* orthorhombic CrVO4 (chromium(III) vanadate) [Imma]: r2SCAN+U largest atomic magnetic moment 2.37 μB, saturation magnetization 0.00 T, energy of the lowest non-ferromagnetic order relative to the ferromagnetic state -4 meV per magnetic atom; vs experiment: CrVO4 (CrVO4 type, Cmcm): ordered moment = 2.1 μB (for Cr, neutron diffraction)
* delafossite YCuO2 [R-3m]: r2SCAN+rVV10 net spin moment 0.00 μ_B/atom
* ZnO (zinc monoxide): r2SCAN hydrostatic piezoelectric coefficient d_h 0.1 pC/N, lowest eigenvalue of the piezoelectric strain tensor d_3jk (field along polar axis 3) -5.9 pC/N, maximum shear piezoelectric coefficient 16.7 pC/N, maximum thickness-shear electromechanical coupling coefficient k² 14.4 %
* orthorhombic MgAlAsSe [Pmm2]: HSE06 volume 24.5 A^3/atom
* monoclinic LuBeScHfO6 [P21]: r2SCAN bulk modulus 118 GPa
* orthorhombic FeGe (iron monogermanide) [Pnma]: r2SCAN computed energy band gap 0.00 eV; vs experiment: FeGe (hexagonal kagome (CoSn type), P6/mmm): band gap = 0 eV (metallic, no gap)
* tetragonal AgCuHgGeSe4 [I-4]: r2SCAN+rVV10 shear elastic modulus 17 GPa, Young's modulus 47 GPa
* orthorhombic Be3B8O6N6 [Pmm2], temperature: 300: r2SCAN r2SCAN BTE lattice thermal conductivity along c at 300 K 9.32 W/m-K
* GaAl4P5 [Imm2]: HSE06 lattice thermal conductivity along the most conductive direction at 300 K from the Boltzmann transport equation with HSE06 56.38 W/m-K
* rhombohedral ordered In0.5Al0.5As [R3m]: r2SCAN+rVV10 volume 25.3 A^3/atom
* tetragonal LaSnS [P4/nmm]: r2SCAN+rVV10 net spin moment 0.00 μ_B/atom
* KNaNbOF5 [Pna21]: r2SCAN computed energy band gap 5.21 eV
* tetragonal ThRuAsO [P4/nmm]: linear response in PBEsol λ_e-ph 0.94
* hexagonal Sc3Al3C2O5 [P63/mmc]: r2SCAN+rVV10 volume 11.1 A^3/atom
* tetragonal CaHgTi2O6 [I-42m]: r2SCAN density 6.36 g/cm3, E_compound − E_competing phases 67 meV per atom, cohesive energy E_c 5.64 eV atom⁻¹
* monoclinic Ge2SiN4 [P21/m], temperature: 300: HSE06 c-axis lattice thermal conductivity at 300 K from the Boltzmann transport equation with HSE06 58.64 W/m-K